First-principles data

SiSe2 (Ibam), pressure: 6 GPa by TASK → calculated direct gap Eg,dir 2.835 eV
Zn8SnGe3O16 (Cm) by rigid-ion Morse (force field) (remark: doubtful: the cell isn't fully relaxed) → cell volume per atom 10.5 Å³ per atom
CdBe3S3Se (Pmm2) by HLE17 → electron effective mass m* 0.44 m_0
CaLiScIn (F-43m), at the lattice parameters of CaMgScIn by r2SCAN → lowest ω_opt(Γ) (< 0 if imaginary) 122.9 1/cm
NiO2F (C2221) by PBEsol → lowest ω_opt(Γ) (< 0 if imaginary) 123.0 1/cm
Rb4AuHCl2 (P2/m) by PBEsol → static dielectric constant κ 8.2
MgCdSSe (P3m1), at 2 GPa by r2SCAN → cell length a 4.140 Å, cell length c 20.16 Å, theoretical density 4.123 g/cc, mean distance to the closest neighbouring atom 2.520 Å, shortest Cd nearest-neighbour distance 2.518 Å, first-shell Cd bond distance (max.) 2.593 Å
MgScCu (I4mm) by r2SCAN → theoretical density 3.925 g/cc, mean distance to the closest neighbouring atom 2.745 Å, cell length a 3.168 Å, cell length c 11.20 Å, average Cu-site bond length (8 nearest neighbors) 2.745 Å
ZnCd2Se3 (P3m1), under uniaxial strain of -2% in the [0001] direction by LDA → calculated direct gap Eg,dir 0.526 eV; vs experiment: unstrained ZnCd2Se3 (alloy, P63mc): band gap 1.99 eV (295 K, photoluminescence)
TiV2Si2 (P4/mbm) by WC (remark: doubtful: it includes the strain energy of another functional's geometry) → E_form -0.65 eV per atom
Rh2PtCu3 (Amm2) by HSE06 → lowest ω_opt(Γ) (< 0 if imaginary) 89.62 1/cm
MgThI4Br2 (C2/m) by HSE06+D3(BJ) → cell volume per atom 37.7 Å³ per atom
BaPdZnAl (R3m) by PBEsol → electrical resistivity at 300 K 44.0 μΩ cm
Pd2InAl (Fm-3m) by BEEF-vdW (remark: doubtful: it includes the strain energy of another functional's geometry) → E_form -0.57 eV per atom
YScGe2O7 (C2), -2.4% biaxial strain in the (001) plane by HSE06 → cell volume per atom 12.8 Å³ per atom
SrAg2S2 (I41/amd) by PET-OMat-S (machine-learned potential) → cell volume per atom 24.5 Å³ per atom